Calculated properties

At the DFT-PBEsol level, Ag2CdTiSe2Te2 [Fmm2] shows a lowest zone-center optical phonon frequency (negative if imaginary) of 26.80 1/cm. According to r2SCAN+D4, Cu2AlBSe4 [I-4] has a lowest zone-center optical phonon frequency (negative if imaginary) of 68.83 1/cm, an average ε_∞ of 7.825 and a polarization-averaged long-wavelength refractive index of 2.797. At the BLYP level, ordered Hf0.75Zr0.25 [Cmmm, orthorhombic] shows a near-Fermi-level density of states (DOS, window half-width ≈ 0.2 eV) of 1.597 states/eV per atom and a mean Fermi velocity ⟨v_F⟩ of 4.169 10⁵ m/s. According to DFT-PBEsol, Sr3GeN3 [R-3, rhombohedral] (remark: doubtful) has an ε_s of 17.8. At the DFT-PBEsol level, NiAs-type BaO [P6_3/mmc, hexagonal] (+1% isotropic strain within the (10-10) plane) shows a strain energy E_s of 1.493 meV per atom and a direction-averaged in-plane stress σ_ip (positive for tension) of 1.310 GPa. According to DFT-r2SCAN, BeO [F-43m] (+2% biaxial strain in the (110) plane, other dimensions held) has a strain energy E_s of 8.794 meV per atom and a direction-averaged in-plane stress σ_ip (positive for tension) of 10.46 GPa. According to WC, Hf2MoIn [P4/mmm, tetragonal] (at 2 gigapascals) has a lowest zone-center optical phonon frequency (negative if imaginary) of 92.30 1/cm. At the DFT-PBEsol level, Ca2PBr [R-3m, rhombohedral] shows an electron effective mass m* of 0.44 m_e. According to PBEsol+D3(BJ)-ATM, AgBaIrH6 [F-43m, cubic] has a hole eff. mass (directional harmonic avg.) of 0.954 m_e, an elastic stiffness coefficient c11 of 83.41 GPa, an elastic stiffness coefficient c12 of 39.69 GPa and an elastic stiffness coefficient c44 of -32.37 GPa. According to DFT-r2SCAN, ordered ScP0.25As0.75 [Cmmm, orthorhombic] (under uniaxial strain of +3% in the [010] direction, other dimensions fixed) has an average nearest-neighbor distance of 2.711 Å, a minimum first-shell distance around As of 2.718 Å and a maximum first-shell As–neighbour separation r_max of 2.829 Å. At the DFT-PBEsol level, KTl2InF4 [Pm] shows a volume of 20.5 Å³ per atom. According to M06-SX, Sr2RuGa [R3m, rhombohedral] has a computed electronic band gap of 0.00 eV. At the DFT-PBEsol level, Cu2HgTe2 [Pmmn] (remark: without LO-TO splitting) shows a highest phonon wavenumber at q = 0 (without LO–TO splitting) of 169 1/cm. According to r2SCAN+SOC, Li3MgLa2Pd4 [C222] has an enthalpy of formation of -0.59 eV atom⁻¹. According to DFT-PBEsol, CdPbSe2 [P4/mmm, tetragonal] has a volume of 25.4 Å³ per atom. According to DFT-PBEsol, Si [C2/m, monoclinic] (at 2 gigapascals) (remark: without LO-TO splitting) has a highest phonon wavenumber at q = 0 (without LO–TO splitting) of 544 1/cm. Measurements on Si (Fd-3m) at ambient pressure find a highest zone-centre phonon of 521 cm⁻¹ (at room temperature, by Raman spectroscopy).